| formula | symmetry | case | experiment | method | remark | result |
|---|---|---|---|---|---|---|
| Ga₂AlP₃ | No. 8 | - | - | DFT-LDA | doubtful: it includes the strain energy of another functional's geometry | formation energy -0.49 eV atom⁻¹ |
| NdRh₃C | No. 221 | - | - | DFT (PBEsol) | - | mean atomic volume 14.5 Å³/atom |
| Al₃PN₂ | No. 36 | - | - | HSE06@PBE | - | calculated Eg 3.41 eV |
| Bi₂Te₂ClI | No. 156 | - | - | PET-OMAD-S+D3(BJ) (machine-learned potential) | - | Hill-averaged shear modulus GH 13.11 GPa; Young's modulus (Voigt–Reuss–Hill average) 34.21 GPa; stiffness matrix element C11 46.23 GPa; stiffness matrix element C12 21.87 GPa; stiffness matrix element C13 21.95 GPa; stiffness matrix element C33 39.16 GPa |
| HfSn₃S₇Se | No. 156 | at 4.5 GPa | - | optB88-vdW | - | calculated Eg 0.49 eV |
| ScAlP₂ | No. 156 | - | - | PET-OMAD-S (machine-learned potential) | - | formation energy -0.70 eV atom⁻¹ |
| Ba3SrO4 | Pm-3m | +4.5% uniaxial strain along [001], other dimensions held | - | HSE06@PBE | - | calculated Eg^dir 3.632 eV |
| spinel Sn₃N₄ | - | - | band gap = 1.6 eV (powder, soft X-ray absorption and emission spectroscopy) | HSE06@PBE | - | calculated Eg^dir 1.211 eV |
| Hf3ZrN4 | C2/m | - | - | DFT (PBEsol) | - | minimum first-shell distance around Hf 2.226 angstrom; d_max from Hf to its first coordination shell 2.250 angstrom |
| ScAlO₃ | No. 161 | - | ScAlO3 (Pnma): volume = 9.30 Å³/atom (293 K, diffraction) | AM05 | - | mean atomic volume 9.8 Å³/atom |
| rutile GeO₂ | No. 136 | - | highest zone-centre phonon = 873 cm⁻¹ (rutile-type, 300 K, micro-Raman spectroscopy) | DFT-LDA | without LO-TO splitting | highest-frequency Γ mode without LO–TO splitting 838 cm^-1 |
| Nb3Si | Pm-3m | - | band gap = 0 eV (Cu3Au type, a metal, no gap) | r2SCAN meta-GGA | - | calculated Eg 0.00 eV |
| CuPt-ordered In2PAs | R3m | +1.5% biaxial strain in the (0001) plane | - | PW91 | doubtful: the gap is so narrow that the bands may be crossed or inverted | calculated Eg 0.02 eV |
| HfS2 | - | sheet, on the lattice of HfSe2 | - | HSE06 hybrid DFT | - | ionisation energy 7.23 eV |
| VTiGe2Si2 | F222 | - | - | PET-OMat-S (machine-learned potential) | - | compression modulus 140 GPa |
| SnS₂ | No. 227 | - | - | DFT (PBEsol) | - | mean atomic volume 24.0 Å³/atom |